Simulation summary

- LaCoO3 in P-1: DFT-r2SCAN enthalpy of formation -2.55 eV/atom [experiment: LaCoO3 (R-3c): formation enthalpy = -1232 kJ/mol (powder, 298.15 K, acid solution calorimetry)]